When Sn$_3$Ge$_6$Si in R3m is calculated with r2SCAN, the density of states N(E) averaged over approximately E$_F$ ± 0.2 eV is 0.032 states/eV per atom.
We ran GAM on NiSi in C2/m (on the lattice of PtSi) and found that its density of states N(E) averaged over approximately E$_F$ ± 0.2 eV is 0.557 states/eV per atom and its average Fermi velocity is 5.559 10⁵ m/s.
We ran HSE12s on Pd$_2$SrSiAs in I4mm and found that its calculated energy gap is 0.00 eV.
When ZrAgKF$_6$ in P312 (at 20 GPa) is calculated with r²SCAN+rVV10, the volume is 12.4 Å³ per atom.
When GaIn$_5$Te$_4$ in C2/m is calculated with LDA, the E$_f$ is -0.25 eV atom⁻¹.
When Sn$_2$YIn in P4/mmm is calculated with r2SCAN (remark: doubtful), the average Fermi velocity is 8.006 10⁵ m/s.
When W5TiAl2 in P-4m2 is calculated with PBEsol+DMFT, the calculated energy gap is 0.00 eV.
We ran SevenNet-l3i5 (machine-learned potential) on Ir$_2$TaNb$_5$ in P$\bar{4}$m2 and found that its volume is 17.4 Å³ per atom.
We ran HSE06 on GeSi$_3$ in I$\bar{4}$2d (-3% uniaxial strain along [100]) and found that its calculated energy gap is 0.65 eV.
When AlIn$_2$PSb$_2$ in Cm (at 1 GPa) is calculated with HSE06, the calculated energy gap is 1.03 eV.
We ran optPBE-vdW on PtSSe in C2/m (+2.4% biaxial strain in the (100) plane) (remark: without LO-TO splitting) and found that its maximum zone-center phonon frequency (no LO-TO splitting) is 302 cm-1.
We ran r2SCAN on zinc-blende CdSe in F-43m (-1% biaxial strain in the (110) plane) and found that its volume is 28.6 Å³ per atom. Experiment gives unstrained CdSe (P63mc) a volume of 28.05 Å³/atom (diffraction).